DFT results

* Sn2HfF8, lead incorporated on the tin sublattice in a sheet, 1-in-8 replacement: BLYP (remark: doubtful) E_vac − E_CBM 1.43 eV
* monoclinic tantalum ditelluride (C2/m), bismuth incorporated on the tellurium sublattice (site 3 of 3), 1-in-18 replacement: rev-vdW-DF2 density of states within about 0.4 eV of the Fermi energy 0.449 states/eV per atom
* PdNi4 (I4/m), (110) surface, 12.0 Å film: DFT (r2SCAN) mean nearest-neighbour distance 2.442 Å, film thickness (nucleus to nucleus) 10.98 Å, shortest nearest-neighbor distance 2.410 Å
* ZrTi5C6 (P-3m1), B substituting for C (site 1 of 3), 1 in 24: DFT (LDA) density of states within about 0.4 eV of the Fermi energy 0.176 states/eV per atom
* Ge3S2I2 (C2/m), 2D sheet, number of layers: 1: HISS+SOC (remark: doubtful) directionally averaged hole effective mass (harmonic mean) 0.326 m₀
* La2Ni3ZnSi4 (P-4m2), neutral silicon vacancy defect (site 3 of 3), relative to the pure elements, supercell of 30 atoms: hybrid DFT (HSE06) (remark: doubtful: it includes the strain energy of another functional's geometry) formation energy E_f 2.45 eV
* CaZrO3 (calcium zirconate) (R-3): DFT (r2SCAN) V/N 13.7 Å^3/atom [measured: CaZrO3 (Pm-3m): volume = 12.99 Å³/atom (diffraction)]
* CsCuBr3 (C2221), neutral Cs vacancy (18-fold site), 40-atom cell, from the pure elements: DFT (r2SCAN) formation energy E_f 4.84 eV
* γ-TiAl (P4/mmm), Zr substituting for Ti, 1 in 16: r2SCAN+SOC density of states within about 0.4 eV of the Fermi energy 0.814 states/eV per atom
* monoclinic lead selenate, neutral oxygen vacancy defect (site 3 of 4), relative to the pure elements, supercell of 24 atoms: MACE-MPA-0 (machine-learned potential) formation energy E_f 0.84 eV
* Ir2In5, (001) film, about 11 Å thick: DFT-PBEsol density of states within about 0.2 eV of the Fermi energy 0.396 states/eV per atom
* Zr2PdSi2 (Immm), neutral palladium vacancy defect, relative to the pure elements, supercell of 35 atoms: DFT (r2SCAN) formation energy E_f 2.66 eV